Na3LiBe2S4 [Cm, monoclinic] was studied in r2SCAN meta-GGA, where its average bond length from Na to its 10 closest atoms equals 2.982 Å and its average bond length from Li to its 10 closest atoms equals 2.941 Å.

W2SeS2Te [P1, triclinic] was studied in DFT-LDA, where its CBM effective mass equals 0.53 m0.

YTiNbIr2 [I-4m2, tetragonal] was studied in DFT-LDA, where its electronic DOS in a window of about ±0.2 eV centered on the Fermi energy equals 0.670 states/eV per atom.

Within HSE06 hybrid DFT, spinel CdIn2O4 (remark: without LO-TO splitting) is found to have a highest optical phonon frequency at Γ of 611 cm-1.

Within BEEF-vdW, AgCdAsS4 [I-4, tetragonal] is found to have a formation energy of -0.25 eV atom⁻¹.

Within GGA-PBEsol, LaLuO3 [Pmn21] is found to have a hole effective mass (harmonic mean over directions) of 3.260 m0, a VRH shear modulus G of 46.14 GPa, an aggregate Young's modulus Y (VRH) of 124.3 GPa, an ω_max(Γ) of the simulation cell of 586.4 cm-1, an alloy formation enthalpy from the Pnma parent compounds La2O3 and Lu2O3 of 56.22 meV atom⁻¹ and a Poisson's ratio νH in the Hill approximation of 0.347.

A15 V3Ir [Pm-3n] was studied in SevenNet-0 (machine-learned potential), where its frequency of the lowest Γ-point optical mode (negative values denote imaginary frequencies) equals 90.70 cm-1.

Within DFT-LDA, Pt2AuHg3 [P4/mmm, tetragonal] (pressurized to 3 GPa) is found to have an electronic DOS in a window of about ±0.2 eV centered on the Fermi energy of 0.312 states/eV per atom.

ZrNi6Si4 [P-6m2] was studied in r2SCAN+rVV10, where its formation energy equals -0.69 eV atom⁻¹.

LiBiS2 [R-3m, rhombohedral] was studied in HSE06 hybrid DFT, where its calculated E_gap equals 1.99 eV.

NO2 [Im-3] was studied in HSE06+D3 (remark: doubtful: two programs disagree under rVV10), where its unit-cell edge length a equals 7.834 Å. In the lab, NO2 (Im-3) shows a = 7.753 Å (100 K, diffraction).

SrNi2In2 [I4/mmm, tetragonal] was studied in r2SCAN+rVV10, where its formation energy equals -0.22 eV atom⁻¹.

Within HSE06 hybrid DFT, 8H-SiC [P63mc, hexagonal] (pressurized to 4 GPa) is found to have a calculated smallest valence-to-conduction band gap at the same k-point of 3.855 eV. In the lab, SiC (cubic, F-43m) at ambient pressure shows a smallest direct gap of 6.0 eV (300 K).

Within r2SCAN meta-GGA, MgScPt [I4mm, tetragonal] is found to have a formation energy of -0.84 eV atom⁻¹.

Within GW (G₀W₀@HSE06), AlGa2P2Sb [Cm, monoclinic] (biaxially strained by +2% in the (100) plane) is found to have a calculated E_gap of 1.74 eV.

Within GGA-PBEsol, KLaO2 [R-3m] (at 5 GPa) is found to have a volume of 17.1 Å³ per atom. When KLaO2 (R-3m) at ambient pressure is measured, the volume is 18.49 Å³/atom (diffraction).

Na3AgCl3Br [Pm-3m] was studied in GGA-PBEsol, where its average high-frequency dielectric constant equals 3.358, its directionally averaged long-wavelength refractive index equals 1.833 and its optical birefringence (extraordinary minus ordinary) equals 0.000.

Within HSE06 hybrid DFT, hexagonal GaN (shear strain of +3% between the [0001] and [1-100] directions) is found to have a calculated smallest valence-to-conduction band gap at the same k-point of 3.120 eV. Measurements on unstrained GaN (2H, P63mc) find a band gap of 3.44 eV (direct).

stibnite Sb2S3 [Pnma, orthorhombic] (biaxially strained by +1.5% in the (001) plane) was studied in DFT-LDA, where its volume equals 23.2 Å³ per atom. In the lab, unstrained Sb2S3 (Pnma) shows a volume of 24.16 Å³/atom (diffraction).

Within GGA-PBEsol, TlHfS2Cl [P21/m, monoclinic] (under uniaxial strain of +1.5% in the [010] direction) is found to have a calculated smallest valence-to-conduction band gap at the same k-point of 1.209 eV.

Within LDA+U, AlVO4 [C2/m, monoclinic] (remark: doubtful) is found to have a hole effective mass (harmonic mean over directions) of 4.103 m0.

Within PET-OMat-S (machine-learned potential), CdAl2GeN4 [I-42m] is found to have a frequency of the lowest Γ-point optical mode (negative values denote imaginary frequencies) of 144.3 cm-1, an average κL at 300 K of 43.47 W/(m·K), a κL (⊥ c, 300 K) of 46.67 W/(m·K), a lattice thermal conductivity in the c direction at 300 K of 37.07 W/(m·K) and an isotopically pure lattice thermal conductivity κ_pure at 300 K, averaged over x, y and z of 47.03 W/(m·K).

TiBiSe2 [P-6m2, hexagonal] was studied in AM05+SOC, where its largest local spin magnetic moment μ_spin equals 0.416 μB and its maximum magnitude of the site-projected orbital moment equals 0.031 μB.

MoN [Pnma, orthorhombic] was studied in OFR2, where its electronic DOS in a window of about ±0.4 eV centered on the Fermi energy equals 0.407 states/eV per atom.